titanite-type CaSi₂O₅ in C2/c by HSE06 => atomic volume 10.1 A^3/atom; vs experiment: volume = 10.00 Å³/atom (diffraction)
MoZn in I4/mmm, ε_biax = +2% in the (100) plane by r2SCAN => atomic volume 15.2 A^3/atom
Y₂CS in R-3m by PET-MAD-S 1.6 (machine-learned potential) => atomic volume 19.1 A^3/atom
Ir₄Ru₅Ni in P4/mmm by SevenNet-0 (machine-learned potential) => atomic volume 13.8 A^3/atom
ordered La₂Ni₃AuSi₀.₅Ge₃.₅ in I-42m, ε_biax = +1% in the (001) plane by HSE06 => atomic volume 17.9 A^3/atom
ordered Cd₀.₂Zn₀.₈S₀.₄Se₀.₆ in Imm2 by r2SCAN => atomic volume 22.5 A^3/atom
PbAs in C2/m by r²SCAN+rVV10 => atomic volume 30.0 A^3/atom
Sr₃MoSe₆ in P2₁/c by PBEsol => atomic volume 27.1 A^3/atom
Y3Ni3Sn in Cmcm by PBEsol => atomic volume 19.4 A^3/atom
SrPtGe3 in I4mm, -3% biaxial strain in the (001) plane by rev-vdW-DF2 => atomic volume 20.9 A^3/atom
CaLaLiSSe₂ in Cmcm by PET-MAD-S 1.6 (machine-learned potential) => atomic volume 24.8 A^3/atom
Au7Ag2 in P-31m by BEEF-vdW => atomic volume 18.6 A^3/atom
C₄H₁₀N₄S₂ in P-1, at 4 GPa by rVV10 => atomic volume 8.4 A^3/atom
CaGaNO in Pca2₁ by r2SCAN => atomic volume 14.0 A^3/atom
Sc₃BP₄ in R3m by r2SCAN => atomic volume 22.0 A^3/atom
MgZrHg in P4/nmm by BEEF-vdW => atomic volume 22.3 A^3/atom
InB₄N₂As₃ in R3m by PET-OMat-S (machine-learned potential) => atomic volume 13.1 A^3/atom
Ru₄Cu₃Ag₂ in Imm2, at 8 GPa by r2SCAN => atomic volume 13.2 A^3/atom
AgSbSn in R-3m by PET-OMat-S (machine-learned potential) (remark: doubtful: it relaxed to a cell whose proportions differ from the given one's by over 8%) => atomic volume 26.7 A^3/atom
Cs₂CrBr₆ in Fm-3m, uniaxial [110] strain of +2% by r2SCAN => atomic volume 34.5 A^3/atom
HgPb3Se2Te2 in Cmmm, -2.4% biaxial strain in the (010) plane by GFN1-xTB (tight binding) => atomic volume 26.2 A^3/atom
BaPd2P2 in C2/m, at 3 GPa by PBEsol => atomic volume 18.2 A^3/atom
Cu2ZnSnSe2Te2 in C2 by PBEsol => atomic volume 25.3 A^3/atom
Hf8Co4SnSb3 in Cm by PBEsol => atomic volume 18.8 A^3/atom
Ni₄SnSb in P4mm by MACE-MPA-0 (machine-learned potential) => atomic volume 14.7 A^3/atom
Cr2Hf2C3 in R3m, +2% biaxial strain in the (10-10) plane by PET-OMat-S (machine-learned potential) => atomic volume 11.9 A^3/atom
LiZrIrSi in F-43m by WC => atomic volume 14.6 A^3/atom
Ta₂Al₃ in Cmcm by EAM (force field) (remark: doubtful: it relaxed to a cell whose proportions differ from the given one's by over 8%) => atomic volume 18.1 A^3/atom
Sb2Ga2SSe5 in Cm, +1.5% uniaxial strain along [001] by rev-vdW-DF2 => atomic volume 24.8 A^3/atom
La₂Bi₂In₂O in I4/mmm by r2SCAN => atomic volume 29.5 A^3/atom
WPt₂Al₄ in R-3m by PBEsol => atomic volume 15.5 A^3/atom
PbCd₄S₅ in R3m by r2SCAN => atomic volume 27.2 A^3/atom